Simulation summary

## L10 FePt (P4/mmm)
DFT-LDA results
orbital moment of the most magnetic element: 0.083 μB

## rhombohedral BiCa2I (No. 166), in the unit cell of Sr2BiI
evGW0@PBEsol results
calculated band gap: 1.81 eV

## cubic Cr3Pd (No. 223)
DFT (PBEsol) results
Poisson's ratio (Hill average): 0.381
longitudinal speed of sound in a polycrystal: 6.234 km/s
transverse speed of sound in a polycrystal: 2.736 km/s
elastic Debye temperature: 400.0 K

## Mg2Cd5STe6 (Cm)
PET-OMAD-S (machine-learned potential) results
lowest optical phonon at the zone centre (negative if imaginary): 21.55 cm⁻¹

## monoclinic C6H4BrNO (No. 14), at 2 GPa
rVV10 results
volume: 10.5 Å³ per atom
lab value: C6H4BrNO (P21/c) at ambient pressure: volume = 12.52 Å³/atom (290 K, diffraction)

## hexagonal Al3Rh (No. 194)
DFT (PBEsol) results
elastic constant C33: 313.4 GPa
elastic constant C44: 52.95 GPa
Poisson's ratio (Hill average): 0.327
longitudinal speed of sound in a polycrystal: 6.603 km/s
transverse speed of sound in a polycrystal: 3.347 km/s
elastic Debye temperature: 451.7 K

## monoclinic C9H4ClN3S2 (No. 14)
HSE06+D3 results
calculated band gap: 2.30 eV

## Mo4Te7Se (Cm), -2.4% biaxial strain in the (100) plane
r²SCAN+rVV10 results
volume: 24.3 Å³ per atom

## tetragonal C4Hf4Nb (No. 87), -1% (001) biaxial strain
r2SCAN meta-GGA results
calculated band gap: 0.00 eV

## Sr2Pd4As3 (I-4m2), at 6 GPa
mBEEF results
density of states within about 0.2 eV of the Fermi level: 0.358 states/eV per atom

## AlGeSb (P-3m1)
vdW-DF2 results
volume: 30.9 Å³ per atom

## monoclinic Cl6KNaNp (No. 8)
r2SCAN meta-GGA results
remark: doubtful: it includes the strain energy of another functional's geometry
formation energy: -2.15 eV per atom

## P2-type CoNaO2, under +4.5% shear between [1-100] and [0001]
HSE06 hybrid DFT results
mean distance to the nearest neighbour: 2.005 Å
shortest distance from Co to its first shell of neighbours: 1.917 Å
longest distance from Co to its first shell of neighbours: 1.932 Å

## LaTaN2O (Fmmm), started as Fmmm
DFT (PBEsol) results
onset of strong absorption (10 per μm): 1.485 eV
reflectance at 589 nm: 33.45 %
refractive index at 589 nm: 3.488
extinction coefficient at 589 nm: 0.907
refractive index at 193 nm: 2.417
extinction coefficient at 193 nm: 1.255

## rhombohedral Hf4LaO14Y3 (No. 166), -1% (0001) biaxial strain
r2SCAN meta-GGA results
remark: doubtful
hole mass (harmonic mean over directions): 0.779 m_e

## CsKMg2BiSb (Aem2)
evGW0@PBEsol results
calculated band gap: 1.01 eV